First-principles data

NaAcPb2S4 (space group F222)
functional: PET-OMat-S+D3(BJ) (machine-learned potential)
volume: 26 Å³/atom

Ti4Ag3AuHg8 (space group I4/mmm)
functional: GGA-PBEsol
volume: 19 Å³/atom

Li2SnF6 (lithium hexafluorostannate) (space group P321)
functional: MACE-MPA-0 (machine-learned potential)
volume: 12 Å³/atom

RhCo4 (space group I4/m)
functional: PET-OMat-S (machine-learned potential)
volume: 12 Å³/atom

Mg6MnAs2 (space group P-62m), ordering with P-62m symmetry, 42% of pairs unlike
functional: MACE-MPA-0 (machine-learned potential)
remark: not the ground state
volume: 21 Å³/atom

Ba2MgAgAl4 (space group C2/m), uniaxial [010] strain of -1.6%
functional: PET-OMat-S (machine-learned potential)
volume: 29 Å³/atom

PtCu3Al6 (space group P3m1), biaxially strained by +1.2% in the (0001) plane
functional: GGA-PBEsol
volume: 15 Å³/atom

Cs2ReF2I4 (space group I4/mmm)
functional: r²SCAN
remark: doubtful
volume: 40 Å³/atom

C5N4 (space group R3c), biaxially strained by +3% in the (11-20) plane
functional: rev-vdW-DF2
volume: 15 Å³/atom

CrSi (chromium monosilicide) (space group P2_13), biaxially strained by -1.5% in the (110) plane
functional: PET-OMat-S (machine-learned potential)
volume: 12 Å³/atom
observed: unstrained CrSi (P213): volume 12.33 Å³/atom (diffraction)

RbKCdO2 (space group I4mm), biaxially strained by -1.5% in the (001) plane
functional: GGA-PBEsol
volume: 22 Å³/atom

Ir3PtAl4 (space group R-3m)
functional: GGA-PBEsol
volume: 14 Å³/atom

Ba3FeSn2O9 (space group P-3m1), uniaxial [11-20] strain of +0.8%
functional: r²SCAN
volume: 14 Å³/atom

BaSr3Ti4O12 (space group Amm2)
functional: MACE-MPA-0 (machine-learned potential)
volume: 13 Å³/atom

Zr2AlC MAX phase (space group P63/mmc)
functional: SG4
volume: 17 Å³/atom

hexagonal close-packed titanium
functional: rSCAN
volume: 17 Å³/atom
observed: volume 17.64 Å³/atom (diffraction)

LiGaSe2 (space group P-4m2)
functional: SevenNet-0 (machine-learned potential)
volume: 24 Å³/atom
observed: LiGaSe2 (Pna21): volume 22.98 Å³/atom (diffraction)

anti-K2NiF4-type K4OBr2
functional: r²SCAN
volume: 31 Å³/atom
observed: volume 31.25 Å³/atom (diffraction)

NaNbO3 (space group Pm-3m), at 2 GPa
functional: SCAN0
volume: 12 Å³/atom
observed: NaNbO3 (Pm-3m) at ambient pressure: volume 12.24 Å³/atom (diffraction)

C10H12As2O4 (space group P-1)
functional: r2SCAN+D3(BJ)
volume: 11 Å³/atom

Sc2CoRh3Sn2 (space group Fmmm), uniaxial [100] strain of +1.5%
functional: PET-OMat-S (machine-learned potential)
volume: 17 Å³/atom

Nb6MnIn (space group Pm-3)
functional: HSE
volume: 17 Å³/atom

Hf2V3Rh (space group R-3m), +1% biaxial strain in the (0001) plane
functional: PET-OMAD-S (machine-learned potential)
volume: 16 Å³/atom

Hf3V (space group Cmcm)
functional: r²SCAN
volume: 20 Å³/atom

CGeSi3 (space group C2/m), under 8 GPa
functional: GGA-PBEsol
volume: 15 Å³/atom

GeH3Cl (germyl chloride) (space group Cmc2_1), biaxially strained by -2% in the (001) plane
functional: rVV10
volume: 15 Å³/atom

Al4Ge4Te3S (space group Pm)
functional: rev-vdW-DF2
volume: 27 Å³/atom

Rh4Co2In2BC (space group I4/mmm)
functional: GGA-PBEsol
volume: 13 Å³/atom

GaBiSe2 (space group R-3m)
functional: GAM
volume: 31 Å³/atom

C6H6Se4 (space group P21), at 1.5 GPa
functional: HSE06+D3
volume: 13 Å³/atom

In2AlGaSe4 (space group P1), biaxially strained by -0.8% in the (010) plane
functional: PET-OMAD-S (machine-learned potential)
volume: 26 Å³/atom

In2Au2Al3Sb7 (space group R3m)
functional: r²SCAN
volume: 31 Å³/atom